Computed values

1. InAsTe2 [No. 166]: r2SCAN+rVV10 bulk modulus B 47 GPa
2. ZnMn2S4 [No. 227]: DFT (r2SCAN) bulk modulus B 83 GPa
3. AgCr5S8 [No. 11]: DFT (r2SCAN) bulk modulus B 65 GPa
4. Sc3Rh3SiP2 [No. 189]: DFT (r2SCAN) bulk modulus B 174 GPa
5. YIn3Se6 [No. 146]: DFT (r2SCAN) bulk modulus B 65 GPa
6. Mg2TeS [No. 122]: r2SCAN+rVV10 bulk modulus B 49 GPa
7. NaSmCoWO6 [No. 4]: r2SCAN+U+rVV10 bulk modulus B 149 GPa
8. Li2ZrWO6 [No. 146]: DFT (r2SCAN) bulk modulus B 120 GPa
9. MnAu3In20Se32 [No. 42]: r2SCAN+rVV10 bulk modulus B 34 GPa
10. trigonal bismuth orthophosphate: r2SCAN+rVV10 bulk modulus B 69 GPa; vs experiment: BiPO4 (monazite-type monoclinic (phase II), P21/c): bulk modulus 101 GPa (300 K, high-pressure powder XRD)
11. ZrAuGa [No. 187]: DFT (r2SCAN) bulk modulus B 139 GPa
12. Zr3N [R-3c]: DFT (r2SCAN) bulk modulus B 140 GPa